Calculated properties

Formula & Space group & Case & Functional & Remark & Result & observed \\
\hline
Ba₃Cu₂AgO₆ & C2/m & - & AM05 & doubtful: it includes the strain energy of another functional's geometry & E_mix (ref. BaCuO₂ and BaAgO₂, both P4/mmm) -4.665 meV per atom & - \\
SnGeSi4 & P3m1 & - & PET-OMAD-S (machine-learned potential) & without LO-TO splitting & maximum zone-center phonon frequency (no LO-TO splitting) 458 cm-1 & - \\
TiGe & P2₁3 & - & HISS & without LO-TO splitting & maximum zone-center phonon frequency (no LO-TO splitting) 316 cm-1 & - \\
NaAg₃HfSe₄ & P4̄3m & - & PET-OMAD-S (machine-learned potential) & - & G_Hill 7.95 GPa; modulus of elasticity (Hill average) 22.09 GPa; C11 53.08 GPa; C12 23.52 GPa; C44 5.11 GPa; isotropic Poisson ratio (VRH) 0.390 & - \\
Ta₃Pd₂ & I4/mmm & +2% isotropic strain within the (001) plane & DFT-PBEsol & without LO-TO splitting & maximum zone-center phonon frequency (no LO-TO splitting) 182 cm-1 & - \\
Al₅P₂AsBi₂ & I4̄m2 & - & DFT-PBEsol & without LO-TO splitting & maximum zone-center phonon frequency (no LO-TO splitting) 402 cm-1 & - \\
Sr2Ca4GeO8 & I4/mmm & - & vdW-DF & - & electron effective mass 0.47 m_e & - \\
TaNb2Ga & P4/mmm & - & PET-OMAD-S (machine-learned potential) & - & minimum optical phonon frequency ω_min at the Γ point (imaginary modes negative) 146.4 cm-1 & - \\
Nb7Pt & P4/mmm & - & MACE-MPA-0 (machine-learned potential) & - & G_Hill 48.73 GPa; modulus of elasticity (Hill average) 135.3 GPa; C11 308.3 GPa; C12 148.5 GPa; C13 151.6 GPa; C33 292.9 GPa & - \\
GaAl2BN4 & I-42m & -2% biaxial strain in the (001) plane & DFT-r2SCAN & - & energy difference ΔE with respect to the unstrained lattice 9.594 meV per atom; mean in-plane stress σ∥ (positive = tensile) -8.205 GPa & - \\
Al6Si5 & R-3c & - & DFT-PBEsol & - & formation energy per atom 0.1 eV/atom & - \\
SrOsRuO₆ & P312 & - & SOGGA11 & - & G_Hill 32.77 GPa; modulus of elasticity (Hill average) 86.77 GPa; ω_max(Γ) of the simulation cell 643.2 cm-1; E_mix (ref. SrRu₂O₆ and SrOs₂O₆, both P3̄1m) -11.87 meV per atom; isotropic Poisson ratio (VRH) 0.324; longitudinal sound velocity vl (polycrystalline) 4.616 km s⁻¹ & - \\
NiSn₄ & Fmmm & - & DFT (LDA) & - & volume per atom 22 Å³ per atom & - \\
Mg₃CaO₄ & Pmmm & - & DFT-PBEsol & - & bulk modulus B0 144 GPa & - \\
ordered Sc₀.₂In₀.₈N & I4̄m2 & - & r2SCAN+rVV10 & - & formation energy per atom -0.5 eV/atom & - \\
LaPd5Sn2 & I4/mmm & - & PET-OMAD-S (machine-learned potential) & - & bulk modulus B0 123 GPa & - \\
ScHfZr3 & Cm & - & DFT-r2SCAN & - & theoretical band gap Eg 0.0 eV & - \\
PdCuO₂ & C2/m & at the lattice parameters of PdAgO₂ & DFT-r2SCAN & - & density of electronic states g(E) within roughly 0.2 eV on either side of the Fermi level 0.286 states/eV per atom & - \\
YZnSi & I4₁md & - & DFT (LDA) & - & density of electronic states g(E) within roughly 0.2 eV on either side of the Fermi level 0.427 states/eV per atom & - \\
scandium bromide (ScBr₃) & Pm3̄m & - & DFT-r2SCAN & - & minimum optical phonon frequency ω_min at the Γ point (imaginary modes negative) 48.40 cm-1; average electronic part of the relative permittivity 3.940; static refractive index n(0) averaged over directions 1.985; optical birefringence (extraordinary minus ordinary) 0.000 & - \\
HfTeCl₂ & R3m & - & PBEsol+D3(BJ)+SOC & - & hole effective mass (harmonic mean over directions) 0.563 m_e & - \\
ordered CuAlTe₁.₅S₀.₅ & C2 & - & PET-OMat-S (machine-learned potential) & without LO-TO splitting & maximum zone-center phonon frequency (no LO-TO splitting) 367 cm-1 & - \\
ordered In₀.₅Al₀.₅N & Pmn2₁ & ε_[010] = -0.8%, uniaxial & DFT-r2SCAN & - & cell length a 3.304 Å; lattice constant b 5.814 Å; c lattice constant 5.293 Å; density ρ 5.546 g/cm³; mean NN distance 1.942 Å; shortest N–neighbor distance in the first coordination shell 1.859 Å & - \\
barium nickelate (BaNiO₃) & P6₃mc & ε_[112̄0] = +1.5%, uniaxial & DFT-HSE06 & - & theoretical minimum direct band gap 3.264 eV & - \\
Cr₄Ga & I4/m & - & PBEsol+DMFT & - & theoretical band gap Eg 0.0 eV & - \\
zinc-blende AlP & F-43m & - & AFQMC & - & volume per atom 20 Å³ per atom & - \\
zinc-blende beryllium selenide & - & +0.5% isotropic strain within the (001) plane & DFT-HSE06 & - & theoretical minimum direct band gap 5.319 eV & unstrained BeSe (zincblende, F-43m): smallest direct gap = 5.5 eV (direct gap at zone centre) \\
NiRhAl₂ & Fm3̄m & - & DFT-HSE06 & - & volume per atom 13 Å³ per atom & - \\
Ni₂AgGa₂ & P3̄m1 & at the lattice parameters of Pt₂AgGa₂ & LAK & - & density of electronic states g(E) within roughly 0.2 eV on either side of the Fermi level 0.534 states/eV per atom & - \\
ZrTiSnS₆ & P3m1 & +2% strain along the [112̄0] axis, no transverse cell relaxation & PET-OMAD-S+D3(BJ) (machine-learned potential) & - & minimum optical phonon frequency ω_min at the Γ point (imaginary modes negative) 32.42 cm-1 & - \\
yttrium oxyselenide (Y₂O₂Se) & P3̄m1 & ε_[112̄0] = -3%, uniaxial & DFT-r2SCAN & without LO-TO splitting & maximum zone-center phonon frequency (no LO-TO splitting) 466 cm-1 & - \\
MnP-type PtGe & Pnma & +1.5% biaxial strain in the (100) plane & DFT-HSE06 & - & volume per atom 17 Å³ per atom & unstrained PtGe (Pnma): volume = 16.14 Å³/atom (diffraction) \\